Computed values

- molybdenum rhenium sulfide MoReS4, two-dimensional (2D) nanosheet, +3% in-plane biaxial strain: r²SCAN+SOC work function 4.55 eV
- Sr3Co2Se5Cl2 (space group I4/mmm): GGA-PBE density of states within about 0.4 eV of the Fermi level 0.585 states/eV per atom
- tantalum tungsten titanium nitride TaWTi2N4 (space group P3m1): vdW-DF-cx calculated band gap 0.00 eV
- InScGaAlO6 (space group R3): GGA-PBEsol formation energy -2.56 eV per atom
- zinc blende gallium phosphide: PBEsol+D3(BJ) (remark: without LO-TO splitting) highest zone-center phonon frequency 376 cm⁻¹ [expt.: highest zone-centre phonon 367 cm⁻¹ (zinc blende, Raman spectroscopy)]
- GeVCSn (space group P3m1): GGA-PBEsol (remark: doubtful) spin polarisation near the Fermi level -8.33 %
- RuCoAl2 (space group Fm-3m), -2.4% uniaxial strain along [111]: r²SCAN volume 12.2 Å³ per atom
- Si4N4SO (space group Cm): SevenNet-0+D3(BJ) (machine-learned potential) shear modulus (Hill average) 74.83 GPa, Young's modulus (Hill average) 185.2 GPa, Poisson's ratio (Hill average) 0.238, longitudinal speed of sound in a polycrystal 8.672 km/s, transverse speed of sound in a polycrystal 5.087 km/s, elastic Debye temperature 724.8 K
- Hf4SSe5Te2 (space group Pm): GGA-PBE (remark: doubtful: it includes the strain energy of another functional's geometry) formation energy -1.06 eV per atom
- RbSn2AsBr2 (space group P-6m2): rev-vdW-DF2 lowest optical phonon at the zone centre (negative if imaginary) 40.24 cm⁻¹
- ScBi2FeO6 (space group R3), +0.5% biaxial strain in the (0001) plane: GGA-PBE volume 13.7 Å³ per atom
- SrCaHf2O6 (space group Cmmm): r²SCAN+D3(BJ)-ATM lowest optical phonon at the zone centre (negative if imaginary) -96.62 cm⁻¹